First-principles data

GaRu4Ti5 in P4/mmm was studied in DFT (r2SCAN), where its lattice parameter a equals 3.085 Å and its cell parameter along the c axis equals 15.36 Å.
Ta substituting for Zn in ZnO in F-43m (1 in 16) was studied in DFT (r2SCAN), where its lattice parameter a equals 4.638 Å, its mean distance between the dopant and its 4 nearest neighbours equals 1.872 Å and its change in cell volume per atom equals 5.750 %.
Within DFT (PBEsol), Fe substituting for Co in NbVCo2 in P4/mmm (1 in 16) (remark: doubtful) is found to have a lattice parameter a of 2.775 Å, a cell parameter along the c axis of 6.511 Å, a mean distance between the dopant and its 4 nearest neighbours of 2.347 Å and a change in cell volume per atom of -0.032 %.
N(O) in LaNa2O6I in R-3 (1 of 18 replaced) was studied in hybrid DFT (HSE06), where its lattice parameter a equals 5.828 Å, its cell parameter along the c axis equals 14.19 Å, its mean nearest-neighbor distance d_NN of the dopant site equals 1.951 Å and its change in cell volume per atom equals 0.881 %.
Within DFT (PBEsol), Ni3PtFe2Mn4 in P4mm is found to have a lattice parameter a of 2.846 Å, a cell parameter along the c axis of 14.07 Å, a density of 10.23 g cm⁻³, an average nearest-neighbor distance ⟨d_NN⟩ of 2.426 Å and a minimum interatomic distance of 2.379 Å.
Pb substituting for Mg in MgLa2GeO6 in R-3 (1 in 4) was studied in hybrid DFT (HSE06), where its lattice parameter a equals 5.646 Å, its cell parameter along the c axis equals 13.43 Å, its mean distance between the dopant and its 6 nearest neighbours equals 2.345 Å and its change in cell volume per atom equals 5.886 %.
Within hybrid DFT (HSE06), Ni3Rb2S4 in Fmmm is found to have a lattice parameter a of 5.903 Å, a lattice parameter b of 9.952 Å and a cell parameter along the c axis of 14.06 Å. Measurements on Ni3Rb2S4 (Fmmm) find a = 9.926, b = 13.649, c = 5.875 Å (powder X-ray diffraction, on the paper's own axes).
Within DFT (r2SCAN), ordered Ba0.5Ca0.5N2 in C2 is found to have a lattice parameter a of 6.666 Å, a lattice parameter b of 4.157 Å and a cell parameter along the c axis of 6.926 Å.
Within DFT (PBEsol), La5AlSe8 in I-4 is found to have a lattice parameter a of 8.958 Å and a cell parameter along the c axis of 8.921 Å.
Within DFT (r2SCAN), AlTi3N in R-3m is found to have a lattice parameter a of 5.820 Å, a cell parameter along the c axis of 7.134 Å, a density of 4.393 g cm⁻³, an average nearest-neighbor distance ⟨d_NN⟩ of 2.229 Å and a mean nearest-neighbour (NN) distance of nitrogen for a coordination number of 6 of 2.058 Å.
Cl(F) (site 3 of 3) in InPd2F8 in C2/m (1 of 24 replaced) was studied in DFT (r2SCAN), where its lattice parameter a equals 9.165 Å, its lattice parameter b equals 6.935 Å, its cell parameter along the c axis equals 4.954 Å, its mean distance between the dopant and its 2 nearest neighbours equals 2.339 Å and its change in cell volume per atom equals 4.199 %.
Within DFT (r2SCAN), Ti2NbTa2C5 in R-3m is found to have a lattice parameter a of 3.126 Å and a cell parameter along the c axis of 38.22 Å.
N substituting for P (site 3 of 3) in In5AlP3As3 in P1 (1 in 6) was studied in DFT (r2SCAN), where its lattice parameter a equals 4.139 Å, its lattice parameter b equals 6.768 Å, its cell parameter along the c axis equals 10.90 Å, its mean distance between the dopant and its 4 nearest neighbours equals 2.193 Å and its change in cell volume per atom equals -4.135 %.
Within DFT (r2SCAN), ZrAgYS4 in Imma is found to have a lattice parameter a of 7.617 Å, a lattice parameter b of 7.897 Å and a cell parameter along the c axis of 11.02 Å.
P(O) (next to 3 Ca and 3 Mg) in MgCa2O3 in P-3m1 (1 of 12 replaced) was studied in hybrid DFT (HSE06), where its lattice parameter a equals 3.379 Å, its cell parameter along the c axis equals 8.058 Å, its mean distance between the dopant and its 6 nearest neighbours equals 2.536 Å and its change in cell volume per atom equals 8.382 %.
Within DFT (r2SCAN), Rh2SrP2 in P3_221 is found to have a lattice parameter a of 6.732 Å and a cell parameter along the c axis of 7.057 Å.
NbHf2TiO8 in Cmmm was studied in DFT (r2SCAN), where its lattice parameter a equals 6.700 Å, its lattice parameter b equals 6.784 Å and its cell parameter along the c axis equals 6.322 Å.
Se(Ge) in Ge2N2O in Cm (1 of 12 replaced) was studied in hybrid DFT (HSE06), where its lattice parameter a equals 5.744 Å, its lattice parameter b equals 9.463 Å, its cell parameter along the c axis equals 5.118 Å, its mean distance between the dopant and its 4 nearest neighbours equals 1.929 Å and its change in cell volume per atom equals -0.158 %.
Within hybrid DFT (HSE06), B(Ga) (site 3 of 3) in ordered Ga0.5Al0.5P in C2 (x_B = 16.7%) is found to have a lattice parameter a of 5.391 Å, a lattice parameter b of 16.18 Å, a cell parameter along the c axis of 5.398 Å, a mean distance between the dopant and its 4 nearest neighbours of 2.069 Å and a change in cell volume per atom of -4.178 %.
Within DFT (r2SCAN), CoVGe in Pnma is found to have a lattice parameter a of 6.019 Å, a lattice parameter b of 3.634 Å, a cell parameter along the c axis of 6.899 Å, a density of 8.033 g cm⁻³, an average nearest-neighbor distance ⟨d_NN⟩ of 2.375 Å and a minimum interatomic distance of 2.296 Å.
Within DFT (r2SCAN), Ge substituting for Sn (site 1 of 3) in LaV6Sn6 in P6/mmm (1 in 18) is found to have a lattice parameter a of 5.527 Å, a cell parameter along the c axis of 9.217 Å, a mean distance between the dopant and its 6 nearest neighbours of 2.726 Å and a change in cell volume per atom of -0.927 %.
Within DFT (r2SCAN), ordered Ga3.5Al0.5N3P in Pm is found to have a lattice parameter a of 5.456 Å, a lattice parameter b of 6.661 Å and a cell parameter along the c axis of 5.827 Å.
Within DFT (r2SCAN), Ga substituting for Al in Ti2WAl in P4/mmm (1 in 8) is found to have a lattice parameter a of 3.249 Å, a cell parameter along the c axis of 6.087 Å, a mean distance between the dopant and its 14 nearest neighbours of 2.964 Å and a change in cell volume per atom of -0.239 %.
Within DFT (r2SCAN), Zn4CuMg5 in P4/mmm is found to have a lattice parameter a of 3.210 Å and a cell parameter along the c axis of 16.39 Å.
Zn substituting for Ge (7-fold site) in Y2PtAl6Ge4 in R-3m (1 in 16) was studied in DFT (r2SCAN), where its lattice parameter a equals 4.179 Å, its cell parameter along the c axis equals 51.33 Å, its mean distance between the dopant and its 7 nearest neighbours equals 2.685 Å and its change in cell volume per atom equals -0.102 %.
TiO2-B was studied in hybrid DFT (HSE06), where its lattice parameter a equals 12.14 Å, its lattice parameter b equals 3.724 Å and its cell parameter along the c axis equals 6.531 Å. Experiment gives TiO2 (C2/m) a = 12.179, b = 3.741, c = 6.525 Å (powder, diffraction, on the paper's own axes).
Hf(Ti) (next to 3 C) in Al2Ti5C2N in R-3m (1 of 20 replaced) was studied in DFT (r2SCAN), where its lattice parameter a equals 3.055 Å, its cell parameter along the c axis equals 48.27 Å, its mean distance between the dopant and its 3 nearest neighbours equals 2.165 Å and its change in cell volume per atom equals 1.101 %.
Within DFT (r2SCAN), Pb(In) in InZr3Hf3 in P6_3/m (1 of 4 replaced) is found to have a lattice parameter a of 8.445 Å, a cell parameter along the c axis of 5.136 Å, a mean distance between the dopant and its 12 nearest neighbours of 3.176 Å and a change in cell volume per atom of 0.299 %.
Within DFT (r2SCAN), NbVO4 in I-4m2 is found to have a lattice parameter a of 3.879 Å and a cell parameter along the c axis of 9.677 Å.
ThNa2As2 in P-3m1 was studied in DFT (r2SCAN), where its lattice parameter a equals 4.490 Å and its cell parameter along the c axis equals 7.558 Å.
Within DFT (r2SCAN), Ge substituting for C (site 4 of 6) in Zr2Ta2AlC3 in P3m1 (1 in 24) is found to have a lattice parameter a of 3.235 Å, a cell parameter along the c axis of 24.93 Å, a mean distance between the dopant and its 6 nearest neighbours of 2.457 Å and a change in cell volume per atom of 1.594 %.
Cd(Hg) (site 2 of 3) in ordered Hg0.6Zn0.4Se in Cm (1 of 9 replaced) was studied in DFT (r2SCAN), where its lattice parameter a equals 13.99 Å, its lattice parameter b equals 4.198 Å, its cell parameter along the c axis equals 10.34 Å, its mean distance between the dopant and its 4 nearest neighbours equals 2.645 Å and its change in cell volume per atom equals -0.141 %.